[r²SCAN+rVV10] Pb4O(BO3)(PO4) (P21/c): volume = 14.9 Å³ per atom; vs lab value: volume = 15.17 Å³/atom (296 K, diffraction)
[r²SCAN+U] Cr3V16O20 (C2/m): largest site-resolved magnetic moment = 3.04 μ_B, magnetization = 0.06 T, energy by which FM order is favored over the best competing order = -232 meV per magnetic atom
[r²SCAN+U+rVV10] Rb4Fe3Cl12 (R-3m): calculated lowest direct bandgap = 1.59 eV
[r²SCAN+rVV10] Cs2LiYI6 (Fm-3m): volume = 41.7 Å³ per atom